1. Cd<sub>3</sub>F<sub>2</sub>Br<sub>4</sub> [#139]: r2SCAN calculated band gap 2.55 eV
2. ordered Sn<sub>0.25</sub>Si<sub>0.75</sub>C [#215], -1% biaxial strain in the (111) plane: mBJ+SOC mean electron mass 0.47 electron masses
3. ordered Sr<sub>0.5</sub>Ca<sub>0.5</sub>O [#123]: LDA (VWN) (remark: doubtful: it includes the strain energy of another functional's geometry) energy relative to the P-6m2 structure -71.32 meV/atom
4. SnCN<sub>2</sub>H<sub>5</sub>Br<sub>3</sub> [#38]: PBE+D3 energy of formation -0.56 eV per atom
5. Co<sub>6</sub>HfZr<sub>2</sub>Si<sub>6</sub> [#12], +1.5% uniaxial strain along [100]: PBE lattice constant a 10.50 Å, lattice constant b 3.721 Å, lattice constant c 11.20 Å, density 7.205 g/cm³, mean distance to the nearest neighbour 2.369 Å, shortest distance from Si to its first shell of neighbours 2.236 Å
6. HfZrSeS<sub>3</sub>O<sub>2</sub>, 2D sheet, -2% biaxial strain in its plane: PBE mean distance to the nearest neighbour 2.117 Å, height between the outermost atoms 6.364 Å, shortest distance from Se to its first shell of neighbours 1.921 Å, longest distance from Se to its first shell of neighbours 1.921 Å
7. ScB<sub>2</sub>N<sub>3</sub> [#42]: rev-vdW-DF2 hole mass (harmonic mean over directions) 1.151 m_e
8. Ni<sub>3</sub>Fe [#166], +3% biaxial strain in the (0001) plane: PBEsol volume 11.0 Å³ per atom [experiment: unstrained Ni3Fe (Pm-3m): volume = 11.14 Å³/atom (diffraction)]
9. In2Bi [P6/mmm]: PBE mean Fermi velocity 9.376 10⁵ m/s
10. MgHgZn<sub>3</sub>S<sub>5</sub> [#160]: PBE volume 22.0 Å³ per atom
11. rock-salt niobium monocarbide, at 3 GPa: BLYP volume 11.6 Å³ per atom [experiment: NbC (Fm-3m) at ambient pressure: volume = 11.16 Å³/atom (diffraction)]
12. MoRu<sub>2</sub>Ir<sub>2</sub>Al<sub>4</sub> [#156]: PBEsol volume 16.7 Å³ per atom
13. B<sub>2</sub>S<sub>2</sub>Te [#109]: PET-OMat-S (machine-learned potential) bulk modulus 74 GPa
14. rock-salt lanthanum antimonide, -2% biaxial strain in the (001) plane: PET-OMat-S (machine-learned potential) volume 33.9 Å³ per atom [experiment: unstrained LaSb (Fm-3m): volume = 33.93 Å³/atom (diffraction)]
15. GaAl<sub>2</sub>P<sub>2</sub>As [#44]: GFN1-xTB (tight binding) lowest optical phonon at the zone centre (negative if imaginary) 82.15 cm⁻¹
16. AgS<sub>4</sub>I [#88]: WC volume 26.8 Å³ per atom